Computed values

According to LDA, CoNi (space group Pmma) (at 20 GPa) has a V/N of 9.4 Å³/atom.
According to rVV10, triclinic C<sub>32</sub>H<sub>26</sub>N<sub>2</sub>O<sub>4</sub> (space group P-1) has a V/N of 8.6 Å³/atom. As measured, it has a volume of 8.84 Å³/atom (150 K, diffraction).